## InAuO (space group P4/mmm, No. 123)
SevenNet-l3i5 (machine-learned potential) results
lowest optical phonon frequency at Γ (imaginary shown as negative): -73.75 cm⁻¹

## Nb3V2N5 (space group I4/mmm, No. 139), -0.5% (001) biaxial strain
PET-OMat-S (machine-learned potential) results
V/N: 10.2 Å3/atom

## 3C-silicon carbide, -2% (111) biaxial strain
DFT-PBEsol results
unit-cell edge length a: 4.308 Å
ρ_calc: 3.333 g/cc
mean distance to the closest neighbouring atom: 1.860 Å
shortest C nearest-neighbour distance: 1.860 Å
longest C–neighbour distance in the first coordination sphere: 1.882 Å
(111) out-of-plane strain: 0.447 %
experimental value: unstrained SiC (fcc, F-43m): a = 4.35 Å; unstrained SiC (β, F-43m): density 3.16 g/cm³

## cesium silver iron chloride (Cs2AgFeCl6) (space group P4/mmm, No. 123)
SevenNet-0 (machine-learned potential) results
V/N: 28.0 Å3/atom

## Y2C3 (space group I-43d), -1% uniaxial strain along [111]
DFT-PBEsol results
V/N: 13.5 Å3/atom

## Ge3Si5 (space group Pm, No. 6)
DFT-PBE results
remark: doubtful: the gap is so narrow that the bands may be inverted
conduction-band effective mass: 0.32 m_e

## Ga4Se3S, sheet
DFT-PBE results
remark: doubtful
CBM depth below vacuum: 3.86 eV

## 2H-copper gallium oxide, +3% biaxial strain in (0001), no Poisson relaxation
r2SCAN+D3(BJ) results
remark: doubtful
reciprocal of the direction-averaged inverse hole effective mass: 3.447 m_e

## hexagonal rhenium diboride (space group P63/mmc, No. 194)
DFT-PBE results
remark: doubtful: it includes the strain energy of another functional's geometry
heat of formation: -0.46 eV/atom

## Bi2InN3 (space group P-3m1, No. 164)
PET-OMat-S (machine-learned potential) results
lowest optical phonon frequency at Γ (imaginary shown as negative): -126.3 cm⁻¹

## CaTiMn4Si4 (space group C2/m, No. 12)
PET-OMat-S (machine-learned potential) results
V/N: 14.7 Å3/atom

## Nb2Re2Se7Te (space group Pm, No. 6)
r2SCAN+rVV10 results
calculated energy band gap: 0.00 eV

## w-BN (space group P63mc), -2.4% biaxial strain in the (0001) plane
PET-OMAD-S (machine-learned potential) results
V/N: 5.6 Å3/atom
experimental value: unstrained BN (F-43m): volume 5.91 Å³/atom (diffraction)

## Re3Si (space group Pm-3n)
DFT-PBEsol results
V/N: 14.1 Å3/atom

## PdCo2 (space group P-3m1, No. 164)
DFT-PBEsol results
net magnetic moment μ: 1.25 μ_B/atom

## HfZrTi2Se8 (space group C222, No. 21), -1.5% (010) biaxial strain
DFT-r2SCAN results
strain energy per atom: 7.027 meV per atom
mean in-plane stress σ_∥ (positive = tensile): -2.963 GPa

## Sc4InN5 (space group I4/m), +2% biaxial strain in the (001) plane
DFT-r2SCAN results
unit-cell edge length a: 7.331 Å
c-axis lattice parameter: 4.479 Å
ρ_calc: 5.031 g/cc
mean distance to the closest neighbouring atom: 2.237 Å
shortest N nearest-neighbour distance: 2.237 Å
longest N–neighbour distance in the first coordination sphere: 2.398 Å

## TiFeO3 (space group R3c), +1% biaxial strain in the (0001) plane
MACE-MPA-0 (machine-learned potential) results
strain energy per atom: 1.567 meV per atom
mean in-plane stress σ_∥ (positive = tensile): 2.321 GPa

## Sr4RuIrO8 (space group C2/m)
DFT-PBEsol results
remark: doubtful
maximum local spin moment: 0.662 Bohr magnetons

## HfMoNbN3 (space group Imm2), at 16 GPa
DFT-PBEsol results
V/N: 10.2 Å3/atom

## CdSnO2 (space group P21/m), at 2 GPa
DFT-r2SCAN results
unit-cell edge length a: 5.055 Å
cell parameter along the b axis: 3.461 Å
c-axis lattice parameter: 7.724 Å
ρ_calc: 6.574 g/cc
mean distance to the closest neighbouring atom: 2.109 Å
shortest O nearest-neighbour distance: 2.039 Å

## Si2SnGe (space group P31m, No. 157)
DFT-PBEsol results
unit-cell edge length a: 7.030 Å
c-axis lattice parameter: 6.699 Å
ρ_calc: 4.301 g/cc
mean distance to the closest neighbouring atom: 2.429 Å
shortest Ge nearest-neighbour distance: 2.377 Å
longest Ge–neighbour distance in the first coordination sphere: 2.649 Å

## MgGa3 (space group Pm-3m), on the lattice of LuGa3
DFT-PBEsol results
stiffness matrix element C44: 17.04 GPa
Voigt-Reuss-Hill Poisson ratio ν_VRH: 0.381
longitudinal sound speed in the polycrystalline material: 3.865 km/s
transverse elastic wave velocity in the polycrystal: 1.698 km/s
Debye temperature Θ_D from the average sound velocity: 218.6 K

## GaB2N2P (space group Cm, No. 8)
DFT-PBEsol results
V/N: 13.0 Å3/atom

## Ga2AlAs3 (space group I-4m2, No. 119)
PW91 results
longitudinal sound speed in the polycrystalline material: 5.076 km/s
transverse elastic wave velocity in the polycrystal: 2.982 km/s
Debye temperature Θ_D from the average sound velocity: 342.9 K

## TiWNS (space group P-6m2, No. 187)
PET-OMat-S (machine-learned potential) results
heat of formation: -0.77 eV/atom

## germanium difluoride (GeF2) (space group Pnma, No. 62), -0.75% (001) biaxial strain
PBE+D3(BJ) results
unit-cell edge length a: 8.371 Å
cell parameter along the b axis: 5.298 Å
c-axis lattice parameter: 4.402 Å
ρ_calc: 3.764 g/cc
mean distance to the closest neighbouring atom: 1.902 Å
shortest Ge nearest-neighbour distance: 1.858 Å
experimental value: unstrained GeF2 (orthorhombic, P212121): density 3.64 g/cm³ (298 K)

## TiSn2S6 (space group P-3m1, No. 164), +0.8% (0001) biaxial strain
CHGNet 0.3.0+D3(BJ) (machine-learned potential) results
strain energy per atom: 0.915 meV per atom
mean in-plane stress σ_∥ (positive = tensile): 0.777 GPa

## Sc2AlAs3 (space group P-6m2)
DFT-PBEsol results
V/N: 19.7 Å3/atom

## Mg2SnHgO4 (space group R3m), on the lattice of Mg2GeHgO4
PBE+D3(BJ) results
calculated energy band gap: 0.00 eV

## Ag5CuIn2 (space group Pmm2, No. 25)
DFT-PBE results
average DOS within approximately ±0.2 eV of the Fermi level: 0.339 states/eV per atom

## GeSc2Se2Te2 (space group Imm2, No. 44), -1% strain applied along the [010] axis
DFT-PBEsol results
V/N: 25.1 Å3/atom